trigonal AlBN₂ (P3m1, No. 156) by r2SCANh => theoretical direct band gap 6.462 eV
Cd4Se3Te (P3m1) by GGA-PBEsol (remark: doubtful: the gap is so narrow that the bands may be crossed or inverted) => theoretical direct band gap 0.048 eV
monoclinic WMo₃S₄Se₄ (Pm, No. 6) by GGA-PBE => theoretical direct band gap 1.155 eV
WSTe (R3m), at 1 GPa by GW (G0W0@PBEsol) => theoretical direct band gap 1.743 eV
NaCl by PBE0 => theoretical direct band gap 7.273 eV; vs experimental value: band gap 8.5 eV (rock-salt, approximate)
tetragonal SnZnO₂ (P4/nmm, No. 129) by WC => theoretical direct band gap 1.457 eV
rhombohedral LiInHf₂O₆ (R3, No. 146), -2% uniaxial strain along [0001] by PBE0@PBE => theoretical direct band gap 6.678 eV
monoclinic Na₃BN₂ (P2₁/c, No. 14), -0.8% biaxial strain in the (100) plane by GGA-PBEsol => theoretical direct band gap 1.854 eV
rhombohedral MgZnGe₂O₆ (R3, No. 146), +2.4% uniaxial strain along [11-20] by HSE06@PBE => theoretical direct band gap 4.794 eV
GaAlO3 (R3) by PW91 => theoretical direct band gap 3.721 eV; vs experimental value: GaAlO3 (alloy, R-3c): band gap 6.45 eV (film, XPS energy-loss onset)
inverse spinel CdIn₂O₄ (Imma, No. 74) by HSE => theoretical direct band gap 1.632 eV
cubic perovskite KMgF₃ by PW91 => theoretical direct band gap 7.312 eV
monoclinic ordered Mg₀.₅Zn₀.₅O (C2/m, No. 12), -2.4% uniaxial strain along [100] by HSE06@PBE => theoretical direct band gap 4.421 eV; vs experimental value: Mg0.5Zn0.5O (alloy, P63mc): band gap 4.5 eV (film)
monoclinic ordered Mg₀.₅Zn₀.₅Se (Cm, No. 8) by HSE06@PBE => theoretical direct band gap 2.828 eV
orthorhombic SrAl₂HfO₆ (Imm2, No. 44), -1.5% uniaxial strain along [100] by HSE06@PBE => theoretical direct band gap 5.931 eV
tetragonal ordered MgS₀.₅Se₀.₅ (P4̄m2, No. 115), +0.8% uniaxial strain along [001] by LDA => theoretical direct band gap 2.761 eV